{"formula": "V2GeO2", "case": "sheet", "xc": "PBEsol", "remark": "doubtful", "maximum atom-resolved spin moment [Bohr magnetons]": 0.895}
{"formula": "LiMnO2", "sg": "Fddd", "case": "-0.75% biaxial strain in the (001) plane", "xc": "RPBE", "maximum atom-resolved spin moment [Bohr magnetons]": 3.379, "lab value": "unstrained LiMnO2 (Pmmn): ordered moment = 3.69 μB (for Mn, 11 K, neutron powder diffraction)"}
{"formula": "Sn₂VLaO₇", "sg": "Cmme", "xc": "r2SCAN", "maximum atom-resolved spin moment [Bohr magnetons]": 1.830}
{"formula": "H₄NiO₂Cl₂", "sg": "C2/m", "xc": "HSEsol", "maximum atom-resolved spin moment [Bohr magnetons]": 1.696}
{"formula": "PrOCl", "sg": "P4/nmm", "xc": "TPSS", "maximum atom-resolved spin moment [Bohr magnetons]": 1.890}
{"formula": "Ni₃Lu₂Ge₅", "sg": "Ibam", "xc": "PBE", "maximum atom-resolved spin moment [Bohr magnetons]": 0.000}
{"formula": "Ba2V3O9", "sg": "P21", "xc": "PBE+U", "maximum atom-resolved spin moment [Bohr magnetons]": 1.020}
{"formula": "VNiTl₂O₄", "sg": "Imma", "xc": "PBE+U", "maximum atom-resolved spin moment [Bohr magnetons]": 1.750}
{"formula": "RuSrO₃", "sg": "Imma", "xc": "HSE03", "maximum atom-resolved spin moment [Bohr magnetons]": 1.165, "lab value": "RuSrO3 (perovskite, Pnma): ordered moment = 1.4 μB (for Ru, neutron diffraction)"}
{"formula": "NiK₂F₄", "sg": "I4/mmm", "case": "+3% shear strain between [100] and [001]", "xc": "PBE+U", "maximum atom-resolved spin moment [Bohr magnetons]": 1.792, "lab value": "unstrained NiK2F4 (NiK2F4 type, I4/mmm): ordered moment = 2 μB (for Ni)"}
{"formula": "ordered Cd₂MnSe₁.₅Te₁.₅", "sg": "Pm", "xc": "PBE", "maximum atom-resolved spin moment [Bohr magnetons]": 4.313}
{"formula": "MnPb₂O₃F", "sg": "P4/nmm", "xc": "r2SCAN", "maximum atom-resolved spin moment [Bohr magnetons]": 3.750}
{"formula": "HfNbTi2O8", "sg": "C2/m", "xc": "WC", "maximum atom-resolved spin moment [Bohr magnetons]": 0.231}
{"formula": "RuCaO₂S", "sg": "P4/mmm", "xc": "PBE", "remark": "doubtful", "maximum atom-resolved spin moment [Bohr magnetons]": 0.410}
{"formula": "ZrZnNiO₄", "sg": "C2", "xc": "r2SCAN", "maximum atom-resolved spin moment [Bohr magnetons]": 1.670}
{"formula": "KFe2F7", "sg": "Cmmm", "xc": "PBE+U", "maximum atom-resolved spin moment [Bohr magnetons]": 4.410}
{"formula": "NiFeO₂", "sg": "P4/mmm", "xc": "LDA", "maximum atom-resolved spin moment [Bohr magnetons]": 3.739}
{"formula": "MnRuGd₂O₆", "sg": "Fm3̄m", "xc": "LDA", "maximum atom-resolved spin moment [Bohr magnetons]": 6.766}
{"formula": "MnNiF4", "sg": "Cmmm", "case": "+2% biaxial strain in the (001) plane", "xc": "revPBE", "maximum atom-resolved spin moment [Bohr magnetons]": 4.377}
{"formula": "Al₈EuBa", "sg": "Cmmm", "xc": "HSE06", "maximum atom-resolved spin moment [Bohr magnetons]": 6.717}
{"formula": "Mn₂LaF₈", "sg": "I4̄2m", "xc": "PBE+U", "maximum atom-resolved spin moment [Bohr magnetons]": 4.330}
{"formula": "CuFeOSe", "sg": "P3m1", "xc": "HSE03", "remark": "not the ground state", "maximum atom-resolved spin moment [Bohr magnetons]": 3.600}
{"formula": "Ga₂MnO₄", "sg": "Fd3̄m", "case": "-1.5% uniaxial strain along [110]", "xc": "PBEsol", "maximum atom-resolved spin moment [Bohr magnetons]": 4.331, "elastic strain energy [meV atom⁻¹]": 1.460, "σ (uniaxial, tension positive) [GPa]": -2.735, "lab value": "Ga2MnO4 (spinel, Fd-3m): ordered moment = 3.6 μB (for Mn, Mn2+ on tetrahedral A sites, neutron diffraction)"}
{"formula": "Al₂FeCa₃Si₃", "sg": "P6₃/mmc", "xc": "PBE", "maximum atom-resolved spin moment [Bohr magnetons]": 1.750}